Calculated properties

When C6H12S2 in P-1, triclinic is calculated with evGW0@r2SCAN, the calculated smallest direct gap is 5.420 eV.
We ran DD-r2SCANH on Kr in Fm-3m and found that its calculated smallest direct gap is 12.18 eV. When Kr (solid, Fm-3m) is measured, the band gap is 11.7 eV (20 K, optical absorption).
We ran r2SCAN+D4 on C4H8N10O8 in P-1, triclinic (at 2 GPa) and found that its calculated smallest direct gap is 2.902 eV.
When PbBi2Te2Se2 in P2/m, monoclinic is calculated with HSE06, the calculated smallest direct gap is 0.855 eV.
When Cs4KCuO2Te in P4/mmm, tetragonal is calculated with GW (G0W0@r2SCAN), the calculated smallest direct gap is 1.808 eV.
We ran M06-SX on zircon-type scandium orthovanadate (+3% biaxial strain in the (001) plane) and found that its calculated smallest direct gap is 4.961 eV. Experimentally, unstrained ScVO4 (I41/amd) has an optical gap of 3.49 eV (77 K, lowest band of the luminescence excitation spectrum).
When GeS2 in I-42d (+1% biaxial strain in the (100) plane) is calculated with HSE06, the calculated smallest direct gap is 3.848 eV, the hole mass (harmonic mean over directions) is 0.680 m_e, the energy relative to the unstrained cell is 0.893 meV/atom and the mean in-plane stress, positive in tension is 0.573 GPa.
When TiRu2Si in Fm-3m, cubic is calculated with HSE06, the calculated smallest direct gap is 1.260 eV.
We ran GW (G0W0@r2SCAN) on Cd2Hg3S3Se2 in Imm2, orthorhombic and found that its calculated smallest direct gap is 0.365 eV.
When LuInH4F2 in I4/mmm is calculated with HSE12s, the calculated smallest direct gap is 4.405 eV.
We ran WC on θ-aluminum(III) oxide (+3.6% uniaxial strain along [100]) and found that its calculated smallest direct gap is 4.722 eV. Experimentally, unstrained Al2O3 (sapphire, R-3c) has a band gap of 9.0 eV.
When W3CrO12 in Cm is calculated with HSE06 (remark: doubtful: the cells may differ in a second way, such as a distortion that only some of them made, so their differences needn't come from the stated change), the calculated smallest direct gap is 2.303 eV.
When C12H8AgN5O3 in C2, monoclinic is calculated with TASK, the calculated smallest direct gap is 2.147 eV.
We ran HISS on C6H4S4 in P21/c, monoclinic (at 6 GPa) and found that its calculated smallest direct gap is 2.005 eV and its hole mass (harmonic mean over directions) is 1.360 m_e.
We ran LDA on NaCuSe in P63/mmc, hexagonal (remark: doubtful: the gap is so narrow that the bands may be crossed or inverted) and found that its calculated smallest direct gap is 0.081 eV.
When Pb3CdSe4 in P4/mmm (-3% uniaxial strain along [110]) is calculated with HSE06 (remark: doubtful), the calculated smallest direct gap is 0.612 eV.